{"formula": "ZnB₁₂H₁₂", "sg": "C2/c", "xc": "r2SCAN meta-GGA", "net magnetic moment μ [μB per atom]": 0.00}
{"formula": "NiInO3", "sg": "Pnma", "xc": "r2SCAN meta-GGA", "ΔE_f [eV atom⁻¹]": -1.41}
{"formula": "NaBaAgSiO₄", "sg": "P-42c", "xc": "r2SCAN meta-GGA", "atomic volume [Å³/atom]": 14.3}
{"formula": "trihafnium tetranitride", "sg": "Pnma", "experiment": "Hf3N4 (I-43d): band gap = 2.05 eV (soft X-ray absorption and emission spectroscopy)", "xc": "HSE06 hybrid DFT", "calculated energy gap [eV]": 1.83}